Simulation summary

When CaOsO3 (I4/mcm) is calculated with GGA-PBEsol, the density of states within about 0.2 eV of the Fermi level is 0.553 states/eV per atom.

When Mo6BC3 (Amm2) is calculated with PET-OMAD-S (machine-learned potential), the formation energy is 0.01 eV/atom.

We ran PET-OMAD-S (machine-learned potential) on Al2GaPAs2 (P3m1) and found that its volume is 22.0 Å³/atom.

When SnGeSi6 (Pm) (-0.75% uniaxial strain along [010]) is calculated with PET-MAD-S 1.6 (machine-learned potential), the energy relative to the unstrained cell is 0.491 meV/atom and the uniaxial stress, positive in tension is -0.917 GPa.

When Ba2Sr2Co3F14 (P-62m) is calculated with r²SCAN, the largest spin moment on one atom is 2.730 μB.

When Zn3MgO4 (P3m1) (at 3 GPa) is calculated with rigid-ion Morse (force field), the volume is 11.5 Å³/atom.

We ran GGA-PBE on Hf3VCN3 (Amm2) (+3% shear strain between [010] and [001]) and found that its mean distance to the nearest neighbour is 2.216 Å, its shortest distance from V to its first shell of neighbours is 2.134 Å and its longest distance from V to its first shell of neighbours is 2.303 Å.

We ran GFN1-xTB (tight binding) on SiGe (Ama2) (+1.6% uniaxial strain along [100], other dimensions held) and found that its lowest optical phonon at the zone centre (negative if imaginary) is 61.23 cm⁻¹.

We ran SCAN on YMn6Sn6 (P6/mmm) (-1.2% uniaxial strain along [0001]) and found that its density of states within about 0.4 eV of the Fermi level is 0.714 states/eV per atom, its spin polarisation near the Fermi level is -34.00 % and its largest spin moment on one atom is 3.139 μB. In experiments on unstrained YMn6Sn6 (P6/mmm), the ordered moment is 2.26 μB (single crystal, for Mn, 3 K, saturation magnetization per Mn).

We ran DFT-LDA on Zr2CN (P4/mmm) and found that its lowest optical phonon at the zone centre (negative if imaginary) is 219.2 cm⁻¹.

We ran MACE-MPA-0 (machine-learned potential) on HgZn4S5 (I-4m2) and found that its formation energy is -0.67 eV/atom.

We ran GGA-PBEsol on FePI (Pmn21) (-1% uniaxial strain along [010]) and found that its theoretical band gap is 0.38 eV.

We ran r²SCAN on NbAlPbLaO6 (F-43m) and found that its volume is 12.1 Å³/atom.

We ran SevenNet-l3i5 (machine-learned potential) on ZrPbCO (P3m1) (remark: doubtful: it includes the strain energy of another functional's geometry) and found that its formation energy is -0.70 eV/atom.

We ran LAK on Hf2ZrTiN4 (P2/m) and found that its density of states within about 0.2 eV of the Fermi level is 0.383 states/eV per atom.

When h-BN (P63/mmc) is calculated with DFT-LDA, the volume is 8.6 Å³/atom. As measured, BN (P63/mmc) has a volume of 9.04 Å³/atom (diffraction).